Simulation summary

With hybrid DFT (HSE06), we obtain for Ta substituting for Ti in Mg2TiGa [P4/mmm] (1 in 8) an electronic DOS in a window of about ±0.4 eV centered on the Fermi energy of 0.408 states/eV per atom.
Calculations on L12 TiCo3 with r2SCAN+rVV10 (remark: doubtful) yield an electronic DOS in a window of about ±0.4 eV centered on the Fermi energy of 0.749 states/eV per atom, a spin polarisation of the electronic states near the Fermi level of -88.13 % and a max. atomic spin moment ms of 1.312 μ_B.
With hybrid DFT (HSE06), we obtain for monoclinic MgCdZnTe3 [Cm] a shortest interatomic distance of 2.661 Å.
Calculations on the tetragonal BaCuSeF(100) surface [P4/nmm] (6.2-Å-thick slab) with DFT (r2SCAN) yield a surface energy per unit area of 0.5 J/m².
Calculations on the hexagonal TaVB4(11-20) surface [P6/mmm] (6.1-Å-thick slab) with DFT (r2SCAN) yield an average nearest-neighbor distance of 1.936 Å, a separation of the film's two opposite outermost atomic planes of 4.603 Å and a shortest interatomic distance of 1.722 Å.
With BEEF-vdW, we obtain for the In_Au defect (next to 6 Al and 4 Au) in orthorhombic Au3Al2 [Pnma] (substituted fraction x = 1/24) (remark: doubtful: it includes the strain energy of another functional's geometry) a substitution energy of 1.3 eV.
Calculations on the zircon ScVO4(110) surface (9.6-Å-thick slab) with DFT (PBEsol) yield a calculated bandgap energy of 2.5 eV. Measurements on bulk ScVO4 (I41/amd) find an optical gap of 3.49 eV (77 K, lowest band of the luminescence excitation spectrum).
With r2SCAN+rVV10, we obtain for perovskite LiNiH3 an electronic DOS in a window of about ±0.4 eV centered on the Fermi energy of 0.156 states/eV per atom.
With PET-OMat-S+D3(BJ) (machine-learned potential), we obtain for the (10-10) surface of CsNiI3 [P63/mmc] (13.7 Å film) (remark: not the ground state) a surface energy per unit area of 0.2 J/m².
With BEEF-vdW, we obtain for Ga substituting for Zn (site 1 of 3) in Mg3La2Zn3 [R3m] (1 in 12) (remark: doubtful: it includes the strain energy of another functional's geometry) a substitution energy of -0.3 eV.
With SevenNet-0 (machine-learned potential), we obtain for cubic Hf3Zn3N [Fd-3m] a formation energy from the elements of -0.7 eV/atom.
With DFT (r2SCAN), we obtain for the triclinic NaSO4(001) surface [P-1] (11.5-Å-thick slab) an E_vac − E_CBM of 3.1 eV.
Calculations on the tetragonal ordered Mg0.5Zn0.5La(110) surface [P4/mmm] (10.7-Å-thick slab) with r2SCAN+SOC yield a vacuum work function of 2.9 eV.
With DFT (PBEsol), we obtain for tetragonal NaAlSe2 [I-42d] a B0 of 29 GPa.
Calculations on the orthorhombic Nb2CN(110) surface [Cmc2_1] (4.1-Å-thick slab) with hybrid DFT (HSE06) yield a calculated bandgap energy of 0.0 eV.
Calculations on the Ga_Al defect in tetragonal Rh3CuAl2 [P4/mmm] (substituted fraction x = 1/8) with SevenNet-0 (machine-learned potential) yield a substitution energy of 0.7 eV.
With DFT (r2SCAN), we obtain for the Sn_In defect (site 2 of 2) in trigonal In2GaAl3As6 [P3m1] (substituted fraction x = 1/8) a cell parameter a of 4.116 Å, a c lattice constant of 20.25 Å, a mean dopant-site bond length (CN = 4) of 2.626 Å and a relative change in volume per atom of 0.532 %.
With r2SCAN+rVV10, we obtain for the tetragonal ScMnPt2(100) surface [I4/mmm] (4.1-Å-thick slab) (remark: doubtful: it includes the strain energy of another functional's geometry) a surface energy per unit area of 1.9 J/m².
With DFT (r2SCAN), we obtain for the Ag_Zn defect (site 1 of 3) in tetragonal CaZn11 [I4_1/amd] (substituted fraction x = 1/22) an electronic DOS in a window of about ±0.4 eV centered on the Fermi energy of 0.194 states/eV per atom.
With DFT (PBEsol), we obtain for the Ni_Pt defect (8-fold site) in tetragonal YPt3As [I4mm] (substituted fraction x = 1/15) an electronic DOS in a window of about ±0.4 eV centered on the Fermi energy of 0.454 states/eV per atom.
With DFT (r2SCAN), we obtain for tetragonal Cs2MoOCl5 [I4mm] a net magnetization of 0.1 μB/atom.
With DFT (r2SCAN), we obtain for Ni3PdCu [Cmcm] a mean atomic volume of 12 Å^3/atom.
Calculations on the (11-20) surface of In3Al2P3Sb2 [R3m] (8.4 Å film) with DFT (PBEsol) yield a valence band maximum below the vacuum level of 5.0 eV.
With DFT (r2SCAN), we obtain for monoclinic ZrIn15S16 [Cm] a calculated maximum gap around the Fermi energy of 0.673 eV and a calculated HOMO-LUMO energy gap ΔEHL of 0.000 eV.